DFT results

β-FeLiPO₄; r2SCAN+U+rVV10; maximum local moment m_max 3.45 μB; μ_0M 0.00 T; energy of the lowest non-ferromagnetic order relative to the ferromagnetic state -5 meV per magnetic atom [experiment: FeLiPO4 (olivine, Pnma): ordered moment 3.8 μB (for Fe, neutron diffraction); FeLiPO4 (orthorhombic olivine, Pnma): saturation moment per atom 0.6286 μB (single crystal, in a saturating field, 5 K, pulsed-field magnetization)]